crystal	space group	system	theory	remark	theoretical min. direct gap [eV]	measured
BeZnO2	P3m1	(11-20) surface, 7.4 Å film	HSE06	-	4.131	-
wurtzite indium monophosphide	P6₃mc	(101̄0) surface, 14.6 Å thick layer	PBE	-	0.844	InP (P63mc): band gap = 1.42 eV (nanostructure, 300 K, photoluminescence)
Ba2 Mo1 O6 Zn1	Fm3̄m	(110) surface, 8.7 Å thick layer	PBEsol	-	1.554	-
S1 Se1 Sn2	Pmn2₁	(100) surface, 8.2 Å thick layer	SCAN	-	1.208	-
chalcopyrite copper indium selenide	I4̄2d	(110) surface, 8.3 Å thick layer	AM05	-	0.733	bulk CuInSe2 (chalcopyrite, I-42d): band gap = 1.02 eV (approximate)
B1 common salt	-	(110) surface, 11.9 Å thick layer	revPBE	-	4.528	bulk NaCl (Fm-3m): band gap = 9.0 eV
silicon(IV) oxide	Pna2₁	(100) surface, 5.1 Å thick layer	LAK	-	6.057	bulk SiO2 (P42/mnm): optical gap = 8.75 eV (single crystal, 290 K, optical absorption threshold)
orthorhombic strontium difluoride	-	(010) surface, 5.7 Å thick layer	PBE	-	6.116	-
As2 Ga1 In1	P3m1	(112̄0) surface, 10.4 Å thick layer	r²SCAN0	-	2.432	Ga0.5In0.5As (alloy, F-43m): band gap = 0.72 eV (polycrystal, 300 K, direct, n = 5e16 to 2.5e18 cm-3, photoconductivity)
C1 Ge1 Si4	P1̄	(110) surface, 13.8 Å thick layer	HSE06@PBE	doubtful: the step to a band edge, which was taken from another method's bands, may not hold here	0.466	-
Al2 As1 Ga3 P4	Cm	(010) surface, 3.9 Å thick layer	HSE06@PBE	-	2.846	-
hexagonal trisodium antimonide	P6₃/mmc	(0001) surface, 9.5 Å thick layer	HSE06@PBE	-	1.126	bulk Na3Sb (α, P63/mmc): band gap = 1.1 eV
columbite-type tin(IV) oxide	-	-	HSE06	-	2.544	SnO2 (Pbcn): band gap = 3.74 eV (film, optical transmission)
r-BN	R3m	sheet, 2 layers	HSE06	-	5.927	BN (hexagonal (layered), P63/mmc): smallest direct gap = 6.42 eV (film, 300 K, photocurrent excitation spectroscopy)
In2AlSb2As	P3m1	(11-20) surface, 6.6 Å film	PBE	-	0.430	-
3R-MoSe2	R3m	-	rev-vdW-DF2	-	1.436	MoSe2 (P63/mmc): smallest direct gap = 1.55 eV (single crystal, 300 K, A exciton transition energy, exciton binding not added, piezoreflectance)
15R-zinc monosulfide	-	(112̄0) surface, 5.7 Å thick layer	PBEsol	-	2.663	bulk ZnS (cubic, F-43m): band gap = 3.68 eV (298 K)
AlYO3	P3m1	(11-20) surface, 8.3 Å film	PBE	-	2.703	-
S2 Se1 Te1 Zn4	Cm	(010) surface, 4.0 Å thick layer	HSE06@PBE	-	3.550	-
wurtzite boron monophosphide	-	(112̄0) surface, 9.5 Å thick layer	HSEsol	-	2.402	BP (F-43m): smallest direct gap = 4.25 eV (film, photo- and electroreflectance)
H1 O2 Sc1	Cmc2₁	nanosheet, 1L	rev-vdW-DF2	-	3.759	-
Al1 Cd1 In1 O4	R3m	(112̄0) surface, 5.0 Å thick layer	PBE	-	0.968	-
Ge2 S1 Se1	P2₁/m	-	HSE06@PBE	-	1.681	Ge2 S1 Se1 (alloy, Pnma): smallest direct gap = 1.38 eV (polarised absorption and photoreflectance)
Al6 As5 P1	P31m	(101̄0) surface, 18.1 Å thick layer	HSE06	-	2.352	-
Hf1 O4 Sn1	Cmmm	-	HSE06@PBE	-	4.174	-
zincblende magnesium telluride	-	-	HSE06	-	3.111	band gap = 3.4 eV (zincblende, direct, low temperature)
pyrite-type germanium(IV) oxide	-	(001) surface, 7.1 Å thick layer	HSE06@PBE	-	3.084	bulk GeO2 (rutile, P42/mnm): band gap = 4.68 eV
S1 Se1 W1	P3m1	-	PBE	-	1.191	S1 Se1 W1 (alloy, P63/mmc): optical gap = 1.77 eV (1 layer, micro-photoluminescence peak)
Al1 Ga1 O3	R3̄	-	PBE0@PBE	-	6.331	Al1 Ga1 O3 (alloy, R-3c): band gap = 6.45 eV (film, XPS energy-loss onset)
gallium monoselenide	C2/m	nanosheet, 2L	HSE06@PBE	-	2.574	bulk GaSe (ε, P-6m2): smallest direct gap = 2.03 eV (single crystal, optical absorption)
rubidium tetrachlorocadmate	I4/mmm	(100) surface, 5.2 Å thick layer	PBE	-	4.029	-
Al5PAs3Sb	Imm2	(010) surface, 8.2 Å film	HSE06	-	1.873	-